First-principles data

Task: estimate the optPBE-vdW result for AlB2-type TiB2 (P6/mmm, no. 191).
Answer: mean atomic volume 8.6 A^3/atom
Experimentally, it has a volume of 8.55 Å³/atom (diffraction).

Q: What does PET-MAD-S 1.6 (machine-learned potential) give for tetragonal MgLi2GeTe4 (I-4, no. 82)?
A: The mean atomic volume is 31.2 A^3/atom.

Task: estimate the HSE06 result for orthorhombic AlGaMn4 (Cmmm, no. 65).
Answer: mean atomic volume 11.3 A^3/atom

Q: What does r2SCAN give for monoclinic La6Te4SO (C2/m, no. 12) (pressure: 4 GPa)?
A: The mean atomic volume is 27.9 A^3/atom.